Gd3ScO6 in Cmc21
functional: r2SCAN
min ω_opt(Γ): 75 1/cm

tetragonal TaAu₄ intermetallic in No. 139
functional: r2SCAN
density ρ: 18.42 g/cc
energy relative to the most stable decomposition products: -4 meV/atom
E_coh: 4.39 eV atom⁻¹
DOS(EF): 0.40 per eV per atom

CaIn2O4 in Fd-3m
functional: HSE06
mean atomic volume: 14 Å^3/atom

tetragonal CdZnSi₂P₄ in No. 121
functional: HSE06
computed electronic band gap: 1.4 eV

tetragonal Cu₂ZnSnS₄ (copper zinc tin sulfide) in No. 121
functional: r2SCAN
mean atomic volume: 20 Å^3/atom
experimental value: Cu2ZnSnS4 (I-4): volume = 20.02 Å³/atom (293 K, diffraction)

Ca3(BO3)2 in R-3c, temperature: 60
functional: r2SCAN
κph ∥ c (60 K, BTE, r2SCAN): 8.39 W/(m K)

tetragonal TlBi₂O₆ (thallium bismuth oxide) in No. 136, (103) surface plane
functional: r2SCAN
surface energy per unit area: 0.8 J/m²

Ca2Ge in Fm-3m
functional: r2SCAN+rVV10
magnetization M: 0.0 μB per atom